{"compound": "Cs2IrBr2F4", "space_group": "I4/mmm", "method": "r2SCAN+rVV10", "average volume per atom [Å^3/atom]": 23.6}
{"compound": "Y2ScPdO", "space_group": "P4/mmm", "method": "r2SCAN", "average volume per atom [Å^3/atom]": 19.2}
{"compound": "PuMn2Si2", "space_group": "I4/mmm, tetragonal", "method": "r2SCAN", "average volume per atom [Å^3/atom]": 16.9}
{"compound": "Ag2Sb3Te3Se2", "space_group": "I4/mmm", "method": "r2SCAN+rVV10", "average volume per atom [Å^3/atom]": 28.8}
{"compound": "GaTaO4", "space_group": "C2/m, monoclinic", "method": "r2SCAN", "average volume per atom [Å^3/atom]": 12.4}
{"compound": "Mn2IrSi", "space_group": "F-43m, cubic", "method": "r2SCAN", "average volume per atom [Å^3/atom]": 13.2}
{"compound": "Mn5TiO12", "space_group": "C2/m, monoclinic", "method": "r2SCAN+U+rVV10", "average volume per atom [Å^3/atom]": 10.6}
{"compound": "ScPt3Zn2", "space_group": "P-3m1", "method": "r2SCAN", "average volume per atom [Å^3/atom]": 15.3}
{"compound": "Na8CeO6", "space_group": "R-3, rhombohedral", "method": "r2SCAN", "average volume per atom [Å^3/atom]": 13.7}
{"compound": "SrAlSn", "space_group": "P-6m2, hexagonal", "method": "r2SCAN", "average volume per atom [Å^3/atom]": 29.2}
{"compound": "NiRh2Zn", "space_group": "I-4m2, tetragonal", "method": "r2SCAN", "average volume per atom [Å^3/atom]": 12.8}
{"compound": "PdF2", "space_group": "P2_1/c, monoclinic", "method": "r2SCAN+rVV10", "average volume per atom [Å^3/atom]": 13.4, "measured": "PdF2 (P42/mnm): volume 13.87 Å³/atom (diffraction)"}
{"compound": "La4Te3S", "space_group": "Cmmm, orthorhombic", "method": "r2SCAN+rVV10", "average volume per atom [Å^3/atom]": 31.7}
{"compound": "ZnTiSb2O6", "space_group": "P1, triclinic", "method": "r2SCAN", "average volume per atom [Å^3/atom]": 13.6}
{"compound": "FeV(PO4)2", "space_group": "P1", "method": "r2SCAN+U", "average volume per atom [Å^3/atom]": 12.0}
{"compound": "ZrRh4Zn3", "space_group": "P4/mmm, tetragonal", "method": "r2SCAN", "average volume per atom [Å^3/atom]": 14.3}